Relaxed structures from a DFT study of Hf on Pb's site in PbZrO3 (Pbam)

They can include metastable forms and reference structures, such as a clean host or a free molecule. Learned potentials proposed many of the starting structures, and made any amorphous part.

A periodic cell (1 Hf, 48 O, 15 Pb and 16 Zr atoms), relaxed in HSE06:
80
Lattice="-5.9157 0 8.2202 5.9157 0 8.2202 0 11.8259 0" pbc="T T T"
O -0.052 2.939 1.556
O -0.09 9.005 1.719
O 0.201 0.325 2.123
O 0.035 5.87 2.119
Zr -1.354 7.345 2.065
O 1.635 4.096 4.039
O -1.247 1.778 4.104
Pb 1.8 7.233 4.139
O -1.621 7.737 4.101
O 1.308 10.181 4.072
Pb 1.167 1.407 4.246
Pb -1.674 4.426 4.37
Pb -1.214 10.243 4.399
O -2.949 5.939 5.782
O 0.013 0.016 5.858
O -0.019 5.853 5.899
O 2.947 0.064 6.009
O 2.845 6.095 5.955
O -2.871 11.788 5.966
Zr 1.528 4.411 6.149
Zr -1.542 1.471 6.184
Zr 4.394 1.455 6.169
O -2.674 3.158 6.194
Zr -4.443 4.36 6.229
Zr -1.392 7.336 6.206
Zr -4.398 10.407 6.157
Zr 1.571 10.369 6.176
O 0.258 2.795 6.31
O -0.184 9.026 6.265
O 3.194 3.085 6.441
O -3.101 8.78 6.361
O 2.913 8.886 6.483
O 4.656 1.127 8.245
O -1.178 1.204 8.224
O 1.723 4.708 8.219
O -3.982 4.808 8.24
O -1.697 7.069 8.221
O 4.192 7.135 8.231
Pb -4.172 7.366 8.237
Pb 1.886 7.365 8.163
Pb 4.545 10.101 8.202
O 1.197 10.648 8.214
O -4.584 11.19 8.202
Pb 1.183 1.569 8.265
Pb 4.206 4.342 8.308
Pb -1.189 10.33 8.288
Hf -5.093 1.397 8.539
Pb -1.578 4.479 8.496
O -3.534 2.236 9.506
O -3.073 8.864 9.938
O 2.888 8.827 9.979
O 0.187 2.81 10.088
O 3.063 3.076 10.07
O -0.178 9.032 10.095
Zr -1.681 1.518 10.22
Zr -4.449 4.331 10.196
Zr 1.465 4.477 10.328
O -0.141 5.819 10.316
Zr -1.453 7.436 10.31
Zr 1.553 10.313 10.291
Zr -4.377 10.388 10.27
O 2.893 0.037 10.434
Zr 4.268 1.477 10.356
O -0.021 0.028 10.606
O 2.913 5.993 10.565
O -3.084 6.1 10.61
O -2.768 11.652 10.574
Pb -1.691 4.341 11.92
Pb 1.086 1.416 12.166
Pb -1.245 10.476 12.195
O -1.342 1.828 12.32
O 1.416 10.06 12.342
O 1.493 4.176 12.379
Pb 1.887 7.362 12.42
O -1.595 7.732 12.359
O -0.014 0.006 13.975
Zr -1.331 7.332 14.363
O 0.104 5.919 14.451
O -0.072 8.967 14.787
O 0.423 2.622 15.047

A periodic cell (1 Hf, 48 O, 15 Pb and 16 Zr atoms, charge +1, net moment 1 μB), relaxed in HSE06 with forces of up to 0.11 eV/Å left:
80
Lattice="-5.9157 0 8.2202 5.9157 0 8.2202 0 11.8259 0" pbc="T T T"
O 0.489 2.61 1.259
O -0.049 8.928 1.707
Zr -1.344 7.388 2.013
Zr -1.418 1.477 2.081
O -0.075 5.767 2.096
O -0.069 11.762 2.48
Pb -1.774 4.471 3.95
Pb 1.144 1.58 4.123
O 1.619 4.166 4.068
O -1.637 7.617 4.093
O 1.401 10.012 4.088
O -1.862 1.69 4.179
Pb 1.818 7.382 4.237
Pb -1.186 10.424 4.257
O 0.053 0.061 5.785
O 2.997 5.886 5.867
Zr 4.26 1.459 6.048
O -2.754 5.601 5.951
Zr 1.384 4.461 6.129
O 0.113 6.051 6.058
Zr -1.455 7.372 6.139
Zr 1.552 10.356 6.123
O 3.138 11.616 6.148
Zr -1.628 1.432 6.181
Zr -4.388 10.35 6.168
O -2.69 11.491 6.178
O -0.032 2.925 6.26
O 2.695 8.642 6.324
O -0.26 9.048 6.293
O 2.994 2.996 6.408
O -3.213 8.66 6.436
O -3.36 2.428 6.832
Hf -5.008 1.484 7.77
Pb 4.142 4.351 8.111
Pb -1.247 10.355 8.149
O -1.13 1.114 8.234
O 4.752 1.116 8.162
Pb 1.172 1.546 8.19
Pb -1.763 4.553 8.189
O 1.692 4.703 8.211
O -4.081 4.828 8.205
O -1.708 7.044 8.225
O 4.121 7.147 8.213
Pb 1.775 7.409 8.155
Pb 4.642 10.406 8.218
O 1.21 10.559 8.198
O -4.715 11.165 8.24
Pb -4.178 7.445 8.3
O 3.301 3.159 10.043
O -3.065 8.842 9.975
O 0.303 2.752 10.079
O -2.658 3.168 10.154
Zr -4.483 4.368 10.186
O 2.791 8.733 10.177
Zr 1.584 10.425 10.229
O 2.961 0.09 10.267
Zr -1.523 1.474 10.259
Zr 1.444 4.453 10.259
Zr -1.437 7.384 10.272
O -0.132 8.969 10.264
Zr -4.388 10.426 10.29
O -2.905 -0.001 10.438
O -0.045 5.847 10.42
O -2.978 5.915 10.564
O 2.931 5.927 10.607
O 0.011 11.785 10.552
Pb 1.847 7.528 12.077
Pb -1.159 10.291 12.058
Pb 1.306 1.496 12.183
Pb -1.851 4.47 12.181
O -1.284 1.761 12.314
O -1.652 7.713 12.346
O 1.667 4.034 12.369
O 1.385 10.173 12.373
O 0.29 0.355 14.268
O 0.075 5.968 14.299
Zr 1.392 4.475 14.386
Zr -1.386 7.401 14.388
O -0.197 9.099 14.692
O -0.015 2.942 14.794

A periodic cell (1 Hf, 48 O, 15 Pb and 16 Zr atoms, charge +2), relaxed in DD-RSH-CAM:
80
Lattice="-5.9157 0 8.2202 5.9157 0 8.2202 0 11.8259 0" pbc="T T T"
O 0.489 2.6 1.383
O -0.099 8.972 1.702
Zr 1.415 4.385 1.97
Zr -1.349 7.365 2.012
O -0.085 5.778 2.087
O -0.024 0.004 2.503
Pb -1.825 4.473 3.908
O -1.342 1.819 4.122
O 1.569 4.152 4.055
O -1.647 7.612 4.083
O 1.356 10.057 4.096
Pb 1.058 1.386 4.151
Pb 1.844 7.408 4.25
Pb -1.147 10.314 4.272
O 0.038 0.022 5.849
O 2.963 5.919 5.901
O -2.809 5.673 5.964
O -2.729 11.575 6.027
O 3 11.77 6.03
Zr 4.284 1.46 6.075
Zr 1.369 4.457 6.111
O 0.092 6.022 6.058
Zr -1.449 7.318 6.136
Zr 1.568 10.359 6.141
Zr -1.61 1.422 6.193
Zr -4.366 10.376 6.154
O 3.043 3.025 6.33
O 2.72 8.673 6.293
O -0.259 9.031 6.265
O 0.019 2.907 6.389
O -3.184 8.727 6.425
O -3.318 2.437 6.832
Hf -5.004 1.527 7.795
Pb 4.094 4.329 8.111
Pb 1.814 7.473 8.141
Pb -1.177 10.237 8.137
O -1.161 1.158 8.227
O 4.75 1.172 8.168
Pb 1.116 1.675 8.162
Pb -1.802 4.476 8.235
O 1.704 4.587 8.213
O -4.086 4.791 8.209
O -1.723 7.121 8.223
O 4.127 7.235 8.211
Pb 4.748 10.261 8.222
O 1.225 10.434 8.208
O -4.711 11.14 8.237
Pb -4.122 7.476 8.26
O -3.099 8.836 10.004
O 0.277 2.77 10.113
O 3.297 3.139 10.108
Zr 4.413 1.414 10.24
O -2.649 3.166 10.152
O 2.756 8.722 10.198
O -0.195 9 10.241
Zr 1.568 10.417 10.233
O 2.958 0.054 10.319
Zr -1.543 1.444 10.251
Zr 1.414 4.475 10.258
Zr -1.445 7.351 10.269
Zr -4.377 10.427 10.283
O -0.04 5.866 10.386
O -2.931 0.017 10.459
O -2.964 5.897 10.543
O 2.935 5.926 10.564
O 0.016 11.805 10.554
Pb 1.866 7.548 12.082
Pb -1.141 10.223 12.05
Pb 1.154 1.514 12.163
Pb -1.904 4.404 12.17
O -1.238 1.76 12.322
O -1.653 7.699 12.343
O 1.664 4.079 12.366
O 1.319 10.15 12.364
O 0.285 0.384 14.308
O 0.048 5.957 14.318
Zr 1.386 4.508 14.384
Zr -1.38 7.379 14.378
O -0.177 9.084 14.687
O 0.026 2.956 14.829

A periodic cell (1 Hf, 48 O, 15 Pb and 16 Zr atoms, charge +1, net moment 1 μB), relaxed in DD-RSH-CAM:
80
Lattice="-5.9157 0 8.2202 5.9157 0 8.2202 0 11.8259 0" pbc="T T T"
O 0.001 2.955 1.586
O -0.142 9.047 1.736
Zr 1.371 4.458 2.012
O 0.234 0.371 2.116
O 0.016 5.91 2.117
Zr -1.391 7.371 2.053
O 1.647 4.092 4.035
O -1.253 1.774 4.113
O -1.639 7.718 4.1
O 1.29 10.197 4.07
Pb 1.914 7.312 4.162
Pb 1.147 1.473 4.273
Pb -1.84 4.386 4.286
Pb -1.138 10.21 4.386
O -2.955 5.938 5.837
O 0.006 0.005 5.883
O 2.903 6.014 5.895
O -2.914 0.015 6.008
O -0.022 5.846 6.008
O 2.947 0.059 6.06
Zr 1.499 4.448 6.147
Zr -4.385 10.442 6.146
Zr -1.534 1.444 6.182
Zr 4.401 1.419 6.184
Zr -4.483 4.384 6.244
Zr -1.388 7.324 6.181
O -0.202 9.023 6.23
Zr 1.586 10.389 6.175
O 0.281 2.787 6.302
O -2.621 3.199 6.282
O 3.238 3.101 6.36
O -3.112 8.811 6.384
O 2.842 8.814 6.391
O -1.142 1.233 8.214
Pb -1.729 4.414 8.227
O 1.708 4.583 8.219
O -4.003 4.797 8.248
O -1.702 7.103 8.212
O 4.169 7.204 8.223
Pb -4.113 7.466 8.186
Pb 1.883 7.509 8.196
Pb 4.689 10.17 8.191
O 1.204 10.501 8.214
O -4.674 11.16 8.205
O 4.694 1.187 8.252
Pb 1.158 1.662 8.259
Pb 4.128 4.295 8.291
Pb -1.153 10.258 8.277
Hf -5.042 1.461 8.586
O -3.418 2.291 9.491
O -3.134 8.811 9.965
O 2.806 8.755 10.05
O 0.159 2.826 10.121
O 3.079 3.062 10.107
O -0.222 9.034 10.135
Zr -1.648 1.448 10.215
Zr 1.422 4.488 10.314
Zr -1.426 7.367 10.293
Zr 1.566 10.343 10.287
Zr -4.367 10.389 10.277
O 2.934 0.004 10.412
Zr 4.279 1.463 10.353
O -0.056 5.884 10.394
O -2.747 11.612 10.496
O 0.001 0.014 10.584
O -3.018 5.996 10.611
O 2.931 5.963 10.554
Pb -1.748 4.302 12.106
Pb 1.054 1.428 12.169
Pb -1.171 10.377 12.168
O -1.332 1.814 12.316
O 1.372 10.07 12.336
O 1.577 4.159 12.394
Pb 1.897 7.403 12.364
O -1.62 7.694 12.355
O -0.03 0 13.967
O 0.038 5.867 14.412
Zr -1.338 7.336 14.387
O -0.085 8.973 14.757
O 0.469 2.631 15.055

A periodic cell (1 Hf, 48 O, 15 Pb and 16 Zr atoms), relaxed in DD-RSH-CAM with forces of up to 0.14 eV/Å left:
80
Lattice="-5.9157 0 8.2202 5.9157 0 8.2202 0 11.8259 0" pbc="T T T"
O -0.035 2.935 1.586
O -0.104 9.01 1.737
Zr 1.399 4.357 1.983
O 0.176 0.329 2.09
O 0.057 5.9 2.067
Zr -1.37 7.337 2.068
O 1.658 4.17 4.025
O -1.275 1.749 4.112
Pb 1.894 7.24 4.141
O -1.603 7.691 4.103
O 1.265 10.203 4.081
Pb 1.12 1.429 4.306
Pb -1.772 4.369 4.392
Pb -1.164 10.198 4.406
O -2.92 5.95 5.835
O -0.008 0.02 5.868
O 2.917 0.078 6.021
O 0.024 5.876 5.955
O 2.882 6.073 5.994
O -2.9 11.815 6.04
Zr 1.53 4.43 6.147
Zr -4.405 10.434 6.14
Zr 4.379 1.436 6.16
Zr -1.561 1.452 6.195
O 0.272 2.792 6.245
O -2.671 3.162 6.196
Zr -1.353 7.304 6.211
O -3.128 8.776 6.246
O -0.203 9.04 6.244
Zr 1.58 10.377 6.183
Zr -4.452 4.352 6.256
O 3.188 3.077 6.415
O 2.874 8.867 6.431
O 4.638 1.192 8.239
O -1.151 1.27 8.221
O 1.696 4.589 8.217
O -3.981 4.8 8.25
O -1.686 7.184 8.226
O 4.221 7.25 8.218
Pb 1.943 7.421 8.166
Pb 4.637 10.072 8.191
O 1.182 10.575 8.212
O -4.649 11.133 8.21
Pb 1.165 1.661 8.275
Pb 4.154 4.261 8.308
Pb -4.108 7.341 8.294
Pb -1.146 10.277 8.288
Hf -5.109 1.38 8.534
Pb -1.632 4.432 8.535
O -3.524 2.19 9.436
O 2.873 8.824 10.014
O -3.09 8.851 10.008
O 3.074 3.069 10.08
O -0.191 9.055 10.124
Zr -1.717 1.478 10.201
O 0.219 2.812 10.157
Zr 1.484 4.518 10.331
O -0.136 5.812 10.302
Zr -1.418 7.424 10.318
Zr 1.573 10.324 10.28
Zr -4.385 10.373 10.286
O 2.863 0.063 10.41
Zr 4.269 1.462 10.358
O 2.938 5.991 10.449
O -3.048 6.109 10.545
O -2.779 11.631 10.542
O -0.046 0.022 10.584
Pb -1.719 4.28 11.899
Pb 1.037 1.448 12.086
Pb -1.2 10.455 12.164
O -1.365 1.793 12.303
O 1.367 10.112 12.331
O 1.606 4.226 12.386
O -1.601 7.684 12.362
Pb 1.93 7.444 12.551
O -0.048 0.005 14.017
O 0.128 5.923 14.445
Zr -1.306 7.31 14.372
O -0.077 8.967 14.743
O 0.426 2.649 15.043

A periodic cell (1 Hf, 48 O, 15 Pb and 16 Zr atoms, charge +1, net moment 1 μB), relaxed in DD-RSH-CAM with forces of up to 0.12 eV/Å left:
80
Lattice="-5.9157 0 8.2202 5.9157 0 8.2202 0 11.8259 0" pbc="T T T"
O 0.509 2.602 1.236
O -0.074 8.951 1.737
Zr -1.433 1.444 2.045
Zr -1.32 7.38 2.013
O -0.076 5.766 2.087
O -0.061 11.778 2.498
Pb -1.782 4.416 3.88
O 1.668 4.209 4.078
O -1.656 7.581 4.078
O 1.363 10.023 4.1
O -1.766 1.63 4.19
Pb 1.052 1.697 4.2
Pb -1.129 10.456 4.211
Pb 1.842 7.484 4.277
O -0.002 11.811 5.861
Zr 4.279 1.455 6.047
O -2.807 5.65 6
O 2.956 5.925 5.999
Zr 1.39 4.513 6.134
O 0.069 6.018 6.082
Zr -1.468 7.359 6.112
Zr 1.563 10.393 6.135
O 3.074 11.687 6.134
Zr -1.671 1.424 6.196
O 0.048 2.86 6.209
Zr -4.384 10.336 6.152
O -2.745 11.531 6.247
O 2.7 8.66 6.274
O -0.248 9.004 6.289
O 3.04 3.018 6.358
O -3.18 8.702 6.466
O -3.377 2.444 6.792
Hf -5.007 1.484 7.751
Pb -1.212 10.322 8.045
Pb 1.134 1.691 8.148
Pb 4.126 4.309 8.062
Pb 1.825 7.504 8.124
O 4.75 1.136 8.164
O -1.128 1.194 8.237
O 1.66 4.521 8.215
O -4.091 4.8 8.212
O -1.722 7.079 8.233
O 4.142 7.241 8.22
O 1.238 10.441 8.203
Pb 4.731 10.36 8.227
Pb -1.797 4.649 8.25
Pb -4.125 7.457 8.292
O -4.77 11.12 8.258
O -3.083 8.821 10.025
O 0.302 2.75 10.136
O 3.322 3.151 10.103
O -2.674 3.141 10.207
Zr -4.503 4.358 10.175
O 2.769 8.718 10.196
Zr 1.59 10.43 10.217
O 2.971 0.062 10.275
Zr -1.53 1.458 10.256
Zr 1.428 4.466 10.258
Zr -1.44 7.38 10.286
O -0.149 8.97 10.309
Zr -4.368 10.441 10.301
O -0.014 5.875 10.387
O -2.886 11.807 10.401
O -2.922 5.853 10.464
O 2.933 5.919 10.574
O 0.024 11.781 10.555
Pb 1.861 7.508 12.011
Pb -1.103 10.289 12.022
Pb -1.889 4.415 12.133
Pb 1.261 1.511 12.155
O -1.277 1.739 12.314
O 1.67 4.061 12.366
O -1.681 7.636 12.357
O 1.369 10.2 12.37
O 0.263 0.339 14.285
O 0.046 5.938 14.343
Zr 1.401 4.483 14.385
Zr -1.358 7.385 14.397
O -0.173 9.075 14.683
O -0.011 2.936 14.789

A periodic cell (48 O, 16 Pb and 16 Zr atoms), relaxed in DD-RSH-CAM:
80
Lattice="-5.9157 0 8.2202 5.9157 0 8.2202 0 11.8259 0" pbc="T T T"
O 0.188 2.858 1.843
O -0.192 8.997 1.89
Zr 1.405 4.492 2.064
O 0.01 5.93 2.146
Zr -1.422 7.338 2.085
O 0 0.024 2.336
O -1.322 1.803 4.115
O 1.667 4.159 4.102
Pb 1.897 7.435 4.113
O -1.664 7.687 4.117
O 1.301 10.06 4.117
Pb 1.08 1.511 4.189
Pb -1.869 4.314 4.2
Pb -1.078 10.244 4.18
O -0.005 0.023 5.829
O -2.956 5.926 5.881
O 2.938 5.945 5.901
O 2.945 0.019 6.043
O -0.009 5.898 6.061
O -2.947 11.814 6.073
Zr -1.555 1.425 6.168
Zr 4.375 1.438 6.173
Zr 1.427 4.48 6.16
Zr -1.394 7.33 6.175
Zr -4.378 10.41 6.175
Zr 1.554 10.392 6.179
O 0.217 2.815 6.295
O -2.723 3.121 6.292
O 3.173 3.095 6.308
O -3.203 8.716 6.283
O 2.758 8.767 6.348
O -0.235 9.031 6.303
O 4.703 1.322 8.223
O -1.208 1.374 8.224
Pb 1.142 1.696 8.249
Pb -1.823 4.263 8.231
O 1.726 4.516 8.22
O -4.135 4.58 8.22
O -1.747 7.277 8.219
O 4.199 7.287 8.216
O -4.717 10.486 8.217
O 1.173 10.541 8.218
Pb -4.815 1.656 8.272
Pb 4.079 4.253 8.282
Pb 1.87 7.548 8.269
Pb -4.08 7.557 8.278
Pb 4.77 10.124 8.262
Pb -1.13 10.153 8.261
O 2.786 8.793 10.048
O -2.726 3.124 10.144
O 3.157 3.079 10.104
O -3.154 8.762 10.101
O -0.19 8.998 10.081
O 0.224 2.814 10.158
Zr -1.566 1.419 10.28
Zr 4.361 1.419 10.296
Zr 1.421 4.503 10.299
Zr -1.399 7.344 10.295
Zr -4.384 10.392 10.293
Zr 1.537 10.382 10.29
O -2.98 0.015 10.356
O 2.918 0.03 10.387
O -0.02 5.901 10.366
O 2.954 5.924 10.452
O -2.985 5.962 10.531
O -0.013 0.019 10.587
Pb 1.074 1.529 12.236
O -1.322 1.809 12.33
O 1.67 4.165 12.341
Pb -1.87 4.273 12.298
O -1.66 7.697 12.333
O 1.302 10.046 12.331
Pb -1.087 10.27 12.418
Pb 1.865 7.475 12.511
O -0.011 11.823 14.059
O 0.039 5.944 14.279
Zr 1.395 4.465 14.395
Zr -1.412 7.329 14.386
O -0.226 9.019 14.502
O 0.194 2.843 14.58

A periodic cell (1 Hf, 48 O, 15 Pb and 16 Zr atoms, charge -1, net moment 1 μB), relaxed in HSE06 with forces of up to 0.11 eV/Å left:
80
Lattice="-5.9157 0 8.2202 5.9157 0 8.2202 0 11.8259 0" pbc="T T T"
O 0.236 2.75 1.772
O -0.149 8.933 1.917
Zr -1.473 7.41 2.048
Zr 1.351 4.522 2.08
O -0.092 5.846 2.21
O 0.071 11.823 2.453
Pb -1.832 4.689 4.004
Pb 1.703 7.792 3.988
Pb 1.116 1.452 4.103
O -1.287 1.78 4.124
O 1.606 4.117 4.086
O -1.71 7.366 4.104
O 1.432 10.074 4.076
Pb -1.114 10.412 4.206
O 0.109 11.823 5.8
O -2.694 11.589 5.901
O 3.025 5.717 6.027
Zr 1.356 4.466 6.14
O -2.832 5.614 6.104
O 0.01 5.939 6.112
O -3.171 8.681 6.128
Zr 1.606 10.386 6.144
O 3.087 11.749 6.108
Zr -1.551 1.421 6.2
Zr 4.399 1.485 6.171
Zr -1.443 7.391 6.177
O 2.689 8.612 6.22
O -0.208 9.01 6.198
O 0.07 2.844 6.435
O 3.049 2.942 6.404
Zr -4.363 10.537 6.394
O -3.082 2.619 6.755
O -4.22 0.096 8.218
O -1.076 0.961 8.218
O 4.963 1.269 8.218
Pb 1.201 1.678 8.214
Hf -4.725 2.036 8.218
O -4.413 4.331 8.217
Pb -1.938 4.432 8.222
Pb 3.994 4.481 8.204
O 1.665 4.608 8.218
O 4.08 7.117 8.217
O -1.681 7.38 8.217
Pb 1.708 7.489 8.217
Pb -4.269 7.944 8.217
Pb -1.168 10.264 8.212
Pb 4.821 10.3 8.219
O 1.201 10.409 8.217
O -3.08 2.619 9.674
O 0.071 2.841 10.003
O 3.054 2.95 10.041
Zr -4.362 10.539 10.04
Zr -1.551 1.42 10.236
O 2.691 8.616 10.213
O -0.202 9.005 10.239
Zr 4.396 1.485 10.262
Zr 1.356 4.467 10.29
O -2.835 5.613 10.326
O 0.001 5.931 10.326
Zr -1.443 7.396 10.254
O -3.167 8.682 10.308
Zr 1.604 10.386 10.29
O 3.081 11.754 10.324
O 3.016 5.728 10.417
O -2.702 11.595 10.544
O 0.103 11.819 10.638
Pb -1.112 10.413 12.232
Pb 1.116 1.456 12.326
O -1.289 1.784 12.312
O 1.607 4.114 12.349
O -1.715 7.349 12.331
Pb -1.821 4.706 12.419
Pb 1.705 7.791 12.444
O 1.434 10.075 12.36
O 0.074 0 13.978
O -0.089 5.846 14.226
Zr 1.356 4.522 14.355
Zr -1.472 7.41 14.388
O -0.15 8.933 14.515
O 0.233 2.752 14.666

A periodic cell (1 Hf, 48 O, 15 Pb and 16 Zr atoms, charge -1, net moment 1 μB), relaxed in DD-RSH-CAM with forces of up to 0.13 eV/Å left:
80
Lattice="-5.9157 0 8.2202 5.9157 0 8.2202 0 11.8259 0" pbc="T T T"
O 0.278 2.737 1.814
O -0.163 8.929 1.931
Zr 1.333 4.546 2.079
Zr -1.475 7.399 2.05
O -0.114 5.845 2.197
O 0.085 -0.001 2.453
Pb -1.897 4.659 3.965
Pb 1.712 7.815 3.982
Pb 1.083 1.485 4.112
O -1.265 1.736 4.128
O 1.618 4.158 4.09
O -1.729 7.35 4.105
O 1.407 10.082 4.091
Pb -1.068 10.379 4.23
O 0.106 11.798 5.822
O -2.707 11.604 5.92
Zr 1.333 4.483 6.144
O -2.859 5.628 6.122
O 3 5.731 6.059
O -0.011 5.926 6.143
O -3.181 8.685 6.116
Zr 1.625 10.407 6.145
O 3.082 11.766 6.15
Zr -1.543 1.396 6.213
Zr 4.414 1.475 6.17
Zr -1.457 7.362 6.173
O 2.697 8.63 6.194
O -0.225 8.993 6.178
O 0.099 2.826 6.391
O 3.113 2.971 6.367
Zr -4.352 10.556 6.389
O -3.045 2.629 6.764
O -4.238 0.106 8.218
O -1.053 1.031 8.218
O 4.982 1.346 8.219
Pb 1.182 1.744 8.214
Hf -4.736 2.049 8.218
O -4.429 4.309 8.218
Pb -1.987 4.338 8.222
Pb 3.958 4.432 8.203
O 1.646 4.464 8.218
O 4.088 7.211 8.217
O -1.683 7.512 8.217
Pb 1.75 7.615 8.216
Pb -4.234 7.949 8.216
Pb -1.142 10.142 8.207
Pb 4.845 10.22 8.219
O 1.231 10.28 8.216
O -3.043 2.629 9.666
O 0.099 2.825 10.047
Zr -4.352 10.558 10.044
O 3.118 2.979 10.083
Zr -1.543 1.394 10.222
O 2.697 8.634 10.239
Zr 4.412 1.474 10.264
Zr 1.332 4.485 10.286
O -2.861 5.625 10.308
O -0.019 5.92 10.294
Zr -1.456 7.37 10.258
O -3.177 8.686 10.32
O -0.219 8.989 10.26
Zr 1.622 10.406 10.288
O 3.076 11.769 10.282
O 2.992 5.74 10.387
O -2.715 11.611 10.525
O 0.102 11.796 10.617
Pb -1.066 10.383 12.21
Pb 1.083 1.49 12.316
O -1.267 1.739 12.309
O 1.617 4.153 12.344
O -1.733 7.33 12.33
O 1.409 10.083 12.345
Pb -1.887 4.685 12.45
Pb 1.714 7.814 12.45
O 0.086 0.001 13.98
O -0.111 5.844 14.239
Zr 1.338 4.545 14.357
Zr -1.473 7.4 14.386
O -0.163 8.928 14.501
O 0.275 2.738 14.625
